Simulation summary

formula, symmetry, system, theory, remark, result, expt.
MgZn2O3, Cm, "+1.5% biaxial strain in the (001) plane, other dimensions held", PET-OMAD-S (machine-learned potential), -, strain energy E_s 4.751 meV per atom; average of the two in-plane principal stresses (tension taken as positive) 4.168 GPa, -
TaSiC2, P3m1, P3m1 order with 12% unlike pairs, SevenNet-0 (machine-learned potential), -, energy relative to the P63mc ordering -44.80 meV per atom, -
Pt3Cd7, Im-3m, on the lattice of Pt3In7, r2SCAN, -, nearest-neighbor distance averaged over all atoms 2.788 angstrom; average distance from the Cd site to its first coordination shell 2.880 angstrom, -
MgZnO2, P3m1, -0.8% uniaxial strain along [11-20], HSE06@PBE, -, calculated energy band gap 3.45 eV, Mg0.5Zn0.5O (alloy): band gap = 4.5 eV (film)
Ga2SbBr, P-6m2, -, LDA, -, volume 28.0 Å³/atom, -
MgHgCl4, P-4m2, at 4 GPa, B3LYP, -, calculated minimum vertical band gap 4.027 eV, -
Y2AlAs3, P-6m2, -, r2SCAN, doubtful: it includes the strain energy of another functional's geometry, E_form -1.09 eV atom⁻¹, -
RuNiSi2, P21, -, PBEsol, -, E_form -0.69 eV atom⁻¹, -
tetragonal PbTiO3, P4mm, -2% biaxial strain in the (110) plane, optB88-vdW, -, volume 12.6 Å³/atom, unstrained PbTiO3 (P4mm): volume = 12.63 Å³/atom (diffraction)
Hf4CN2, I4/mmm, -, SevenNet-0 (machine-learned potential), without LO-TO splitting, maximum zone-center phonon frequency (no LO-TO splitting) 597 cm-1, -
CdZn2S3, P3m1, -, RPBE, -, hole effective mass m_h* harmonically averaged over directions 0.529 m_0, -
Cd2BVO6, R3, -, PBEsol, -, E_form -1.82 eV atom⁻¹, -
Nb4Zn3Ga6Si3, Pmm2, -, PET-OMat-S (machine-learned potential), -, E_form -0.24 eV atom⁻¹, -
CuBaH3, Pm-3m, -, SevenNet-0 (machine-learned potential), -, K_0 60 GPa, -
Ir2Pd, I4/mmm, +1.6% biaxial strain in the (001) plane, PBEsol, -, unit-cell parameter a 2.764 angstrom; unit cell dimension c 11.36 angstrom; density 18.79 g/cm3; nearest-neighbor distance averaged over all atoms 2.682 angstrom; shortest Pd–X distance (X in the first shell) 2.761 angstrom; largest Pd–ligand distance in the first coordination shell 2.764 angstrom, -
CdBiS2Cl, Pnma, -1% biaxial strain in the (100) plane, PBE, -, strain energy E_s 0.861 meV per atom; average of the two in-plane principal stresses (tension taken as positive) -0.577 GPa, -